{"compound": "Nb2Co", "space_group": "P-3m1", "method": "DFT (PBEsol)", "magnetization M [μ_B/atom]": 0.34}
{"compound": "Ta2MoPd9", "space_group": "P4/mmm", "system": "+1.2% biaxial strain in the (001) plane", "method": "DFT (PBEsol)", "V/N [Å³ per atom]": 15.1}
{"compound": "TiP-type HfAs", "space_group": "P6_3/mmc", "system": "+1% biaxial strain in the (0001) plane", "method": "DFT (PBEsol)", "DOS near EF (about ±0.2 eV) [states/eV per atom]": 0.286, "energy difference ΔE with respect to the unstrained lattice [meV/atom]": 2.078, "mean in-plane stress σ∥ (positive = tensile) [GPa]": 1.731}
{"compound": "KFeF6", "space_group": "R-3", "method": "DFT (PBEsol)", "bulk modulus K [GPa]": 16}
{"compound": "Sc4PAsBi2", "space_group": "Imma", "system": "C2/m order with 62% unlike pairs", "method": "PET-MAD-S 1.6 (machine-learned potential)", "isotropic aggregate VS [km s⁻¹]": 2.684, "Debye temperature (elastic) [K]": 311.0}
{"compound": "AgAl2Te4", "space_group": "P-42m", "method": "r2SCAN+D4", "DOS near EF (about ±0.2 eV) [states/eV per atom]": 0.462}
{"compound": "CdHg3Zn3Te7", "space_group": "R3m", "system": "+1.2% biaxial strain in the (0001) plane", "method": "HSE06 hybrid DFT", "computed smallest valence-to-conduction band gap at the same k-point [eV]": 0.747}
{"compound": "MnCuNi2Al4", "space_group": "P4/mmm", "method": "HSE06 hybrid DFT", "magnetization M [μ_B/atom]": 0.39}
{"compound": "Lu2IrCo", "space_group": "P4/mmm", "method": "DFT-LDA", "formation energy from the elements [eV per atom]": -0.58}
{"compound": "MgCd2Te3", "space_group": "C222", "system": "C222 order with 27% unlike pairs", "method": "DFT (PBEsol)", "mass density [g cm⁻³]": 5.822, "average nearest-neighbour interatomic distance [Å]": 2.824, "lattice constant a [Å]": 4.497, "b-axis lattice constant [Å]": 7.766, "unit-cell parameter c [Å]": 20.65}
{"compound": "Tl2MnF4", "space_group": "I4/mmm", "system": "on the lattice of Cs2MnF4", "method": "DFT (PBEsol)", "maximum local spin moment [μ_B]": 4.420}
{"compound": "Co4Mo3", "space_group": "I4/mmm", "method": "MACE-MPA-0 (machine-learned potential)", "V/N [Å³ per atom]": 12.8}
{"compound": "K2GeBr6", "space_group": "I4/m", "method": "PBEsol+D3", "V/N [Å³ per atom]": 29.2}
{"compound": "Ti2Cu2WRu3", "space_group": "P4mm", "system": "on the lattice of Ta2Ti2WRu3", "method": "DFT (PBEsol)", "DOS near EF (about ±0.2 eV) [states/eV per atom]": 0.692, "G_Hill [GPa]": 60.36, "VRH-averaged elastic modulus E [GPa]": 151.3, "stiffness matrix element C11 [GPa]": 173.0, "stiffness matrix element C13 [GPa]": 82.75, "stiffness matrix element C33 [GPa]": 136.8}
{"compound": "CdMg3Zn4Se8", "space_group": "P3m1", "method": "CAM-B3LYP+SOC", "computed band gap [eV]": 4.60}
{"compound": "Mn2CoIn", "space_group": "F-43m", "method": "LDA (VWN)", "remark": "doubtful", "magnetization M [μ_B/atom]": 0.49, "observed": "saturation moment per atom 0.475 μB (polycrystal, 5 K, SQUID)"}